DFT results

r2SCAN meta-GGA predicts that MoCo2Ru (P4/mmm) has a net magnetization of 0.00 μB per atom.

r²SCAN+U+rVV10 predicts that Mn2HgPbCl8 (P2/m) has a net magnetization of 0.00 μB per atom.

r²SCAN+rVV10 predicts that Ba2ThPuS6 (P21/c) has a net magnetization of 0.40 μB per atom.

r2SCAN meta-GGA gives ZnZrMg (P4mm) a net magnetization of 0.00 μB per atom.

r²SCAN+U predicts that MnCoLa2O6 (C2/m) has a net magnetization of 0.60 μB per atom. Experimentally, MnCoLa2O6 (P21/c) has a saturation moment per atom of 0.568 μB (powder, 5 K, vibrating-sample magnetometry at 5 T).

r²SCAN+rVV10 gives RuTlNaBr6 (C2) a net magnetization of 0.00 μB per atom.

r²SCAN+rVV10 predicts that C18H24CuN6O10 (P-1) has a net magnetization of 0.02 μB per atom.

r2SCAN meta-GGA gives PuMnAc2S6 (R-3) a net magnetization of 0.90 μB per atom.